| compound | space group | case | method | remark | result | experiment |
|---|---|---|---|---|---|---|
| monoclinic Ga2S3 | Cc | - | r²SCAN | - | static dielectric constant 9.3 | Ga2S3 (γ, F-43m): static permittivity 7.5 (298 K, infrared reflectivity) |
| Ta3Pd | Cmmm | - | r²SCAN | - | transverse speed of sound in a polycrystal 1.916 km/s; elastic Debye temperature 249.5 K | - |
| CdHgZnS3 | Pmm2 | - | r²SCAN | - | volume 23.5 Å³ per atom | - |
| Cu2CdVS2Se2 | #42 | cell parameters taken from Cu2CdSnS2Se2 | MS-PBEl | - | density of states within about 0.2 eV of the Fermi level 0.446 states/eV per atom; spin polarisation near the Fermi level 90.16 %; largest spin moment on one atom 1.566 μB | - |
| Zr2ZnSi2 | #15 | - | PET-OMat-S (machine-learned potential) | - | formation energy -0.71 eV per atom | - |
| AlP3 | #166 | - | GGA-PBEsol | - | elastic constant C33 110.7 GPa; elastic constant C44 29.93 GPa; Poisson's ratio (Hill average) 0.280; longitudinal speed of sound in a polycrystal 6.682 km/s; transverse speed of sound in a polycrystal 3.694 km/s; elastic Debye temperature 481.3 K | - |
| magnesite (magnesium carbonate) | #167 | +0.75% (0001) biaxial strain | GGA-PBEsol | without LO-TO splitting | highest zone-center phonon 1441 cm⁻¹ | unstrained MgCO3 (R-3c): highest zone-centre phonon 1446 cm⁻¹ (single crystal, Raman) |
| LaAg2GeSi | #107 | +2.4% (001) biaxial strain | r2SCAN-L | - | volume 21.0 Å³ per atom | - |
| VRuNiAu | Pmmm | - | r²SCAN | doubtful | density 12.43 g/cm³; mean distance to the nearest neighbour 2.588 Å; lattice constant a 3.635 Å; lattice constant b 3.685 Å; lattice constant c 4.064 Å; mean distance from the Ni site to its 12 nearest neighbours 2.686 Å | - |
| ZrTa2PdZn2 | #107 | - | r²SCAN | - | density 11.36 g/cm³; mean distance to the nearest neighbour 2.748 Å; lattice constant a 4.882 Å; lattice constant c 16.93 Å; mean distance from Zr to its 8 nearest neighbours 2.831 Å; mean distance from Ta to its 8 nearest neighbours 2.796 Å | - |
| ordered RbSbS0.5TeSe0.5 | #1 | - | HSE | - | calculated smallest direct gap 1.966 eV | - |
| Al2Te5 | Cmc21 | +1% biaxial strain in the (001) plane | r2SCAN+D3(BJ) | without LO-TO splitting | highest zone-center phonon 385 cm⁻¹ | - |
| Hf2TiRh | P4/mmm | - | GGA-PBEsol | - | elastic Debye temperature 280.7 K | - |
| Hf2ZrPt3Ni3Zn3 | #44 | - | HSE12s | - | volume 15.2 Å³ per atom | - |
| MgZnAl | #107 | - | HSE | doubtful: the k-mesh, or the interpolation on it, may be too coarse | density of states within about 0.2 eV of the Fermi level 0.301 states/eV per atom; mean Fermi velocity 12.65 10⁵ m/s | - |
| GeBi4Te7 | #164 | -1% (0001) biaxial strain | r2SCAN+rVV10 | - | lattice constant a 4.315 Å; lattice constant c 24.68 Å; density 7.518 g/cm³; mean distance to the nearest neighbour 3.048 Å; shortest distance from Te to its first shell of neighbours 2.990 Å; longest distance from Te to its first shell of neighbours 3.257 Å | unstrained GeBi4Te7 (GeSb4Te7 type, trigonal, P-3m1): a = 4.36 Å; unstrained GeBi4Te7 (trigonal, P-3m1): density 7.638 g/cm³ (calculated from X-ray cell) |